Computed values

Ba2CaPb3S6 (C2/m) by DFT-PBEsol -> atomic volume 27.3 Å3/atom
Y3TiO (Pm-3m), keeping the Y3ZrO lattice by DFT-r2SCAN -> mean NN distance 2.622 Å, Ti-site bond length averaged over the 12 nearest neighbours 3.425 Å
MgZn4S3Te2 (Imm2), +2% uniaxial strain along [100] by DFT-PBEsol -> strain energy 2.073 meV atom⁻¹, σ (uniaxial, tension positive) 1.416 GPa
SrCaMg3Ga (R3m) by SCAN (remark: doubtful: it includes the strain energy of another functional's geometry) -> mixing enthalpy with respect to R-3m Ca2Mg3Ga and R-3m Sr2Mg3Ga 3.661 meV atom⁻¹
KRbLi2Cd2O4 (Cm) by DFT-r2SCAN -> static relative permittivity 10.1
MgAg2SnS4 (P-42m), -2% biaxial strain in the (001) plane by r²SCAN+D3(BJ)-ATM -> atomic volume 23.2 Å3/atom
molybdenum diphosphide (Cmc21), biaxially strained by +2% in the (100) plane by DFT-r2SCAN -> lattice parameter a 3.127 Å, unit-cell parameter b 11.42 Å, lattice parameter c 5.100 Å, mass per unit volume 5.758 g cm⁻³, mean NN distance 2.290 Å, minimum first-shell coordination distance d_min of Mo 2.495 Å [expt.: MoP2 (Cmc21): a = 3.145, b = 11.184, c = 4.984 Å (X-ray powder diffraction, on the paper's own axes)]
Li2ZnSnSeTe3 (Cm) by DFT-PBEsol -> formation enthalpy -0.57 eV/atom
Mg3Ca (P63/mmc) by DFT-PBEsol -> average DOS within approximately ±0.2 eV of the Fermi level 0.628 states/eV per atom
HfTiMnAu (P4mm) by PET-OMat-S (machine-learned potential) -> bulk elastic modulus 148 GPa
Cs3KAu4 (Pm-3m) by PBEsol+D3 -> effective mass of electrons 0.25 m₀
NbMn4Al (F-43m) by DFT-HSE06 -> lowest optical phonon frequency at Γ (imaginary shown as negative) -75.66 1/cm